MACE-MPA-0 (machine-learned potential) gives In4PAs2Sb (Pm) (remark: without LO-TO splitting) an ω_max(Γ) of 292 cm-1.
DFT-LDA gives In4PAsSb2 (No. 82) (remark: without LO-TO splitting) an ω_max(Γ) of 305 cm-1.
DFT (PBE) predicts that PbZrO3 (No. 99) (remark: without LO-TO splitting) has an ω_max(Γ) of 536 cm-1.
DFT (PBE) predicts that B2NP (No. 160) (ε_biax = +2% in the (0001) plane, all other strains zero) (remark: without LO-TO splitting) has an ω_max(Γ) of 953 cm-1.
r2SCAN meta-GGA predicts that Mg2Bi (No. 225) (remark: without LO-TO splitting) has an ω_max(Γ) of 152 cm-1.
PBE+D3 gives Sb2Te3 (R-3m) (at 4 GPa) (remark: without LO-TO splitting) an ω_max(Γ) of 170 cm-1. In the lab, Sb2Te3 (rhombohedral, R-3m) at ambient pressure shows a highest zone-centre phonon of 165 cm⁻¹ (Raman spectroscopy).
optB88-vdW gives WS2 (No. 194) (+2.4% (0001) biaxial strain) (remark: without LO-TO splitting) an ω_max(Γ) of 413 cm-1. Experiment gives unstrained WS2 (P63/mmc) a highest zone-centre phonon of 438.3 cm⁻¹ (powder, 300 K, infrared reflectance).
PET-OMAD-S (machine-learned potential) gives CdSnP2 (R3m) (remark: without LO-TO splitting) an ω_max(Γ) of 333 cm-1.
SevenNet-l3i5+D3(BJ) (machine-learned potential) gives In6GaAlN8 (Pm) (remark: without LO-TO splitting) an ω_max(Γ) of 695 cm-1.
MACE-MPA-0 (machine-learned potential) predicts that PdNiGeSi (Pm) (remark: without LO-TO splitting) has an ω_max(Γ) of 342 cm-1.
DFT (PBEsol) gives L12 PdCu3 (No. 221) (remark: without LO-TO splitting) an ω_max(Γ) of 250 cm-1.
PET-OMAD-S (machine-learned potential) predicts that a sheet of ordered InSe0.5S0.5 (remark: without LO-TO splitting) has an ω_max(Γ) of 272 cm-1.
DFT (PBE) gives CSi3 (P-4m2) (remark: without LO-TO splitting) an ω_max(Γ) of 613 cm-1.
MACE-MPA-0 (machine-learned potential) gives Ti4Cu5Ni (No. 123) (remark: without LO-TO splitting) an ω_max(Γ) of 238 cm-1.
DFT (PBEsol) gives Pb2CaWO6 (No. 225) (remark: without LO-TO splitting) an ω_max(Γ) of 863 cm-1.
SevenNet-l3i5 (machine-learned potential) predicts that Y2ScGaN4 (No. 139) (remark: without LO-TO splitting) has an ω_max(Γ) of 555 cm-1.